| Formula | Space group | System | Theory | Theoretical minimum direct energy gap [eV] | measured |
|---|---|---|---|---|---|
| rhombohedral As2SSe2 | R-3m | 2D form, 1L nanosheet | HSE06+D3 | 1.512 | - |
| monoclinic Al2O3 (aluminum oxide) | C2/c | (010) slab, thickness t = 5.7 Å | DFT (PBEsol) | 3.349 | bulk Al2O3 (R-3c): band gap = 9.0 eV |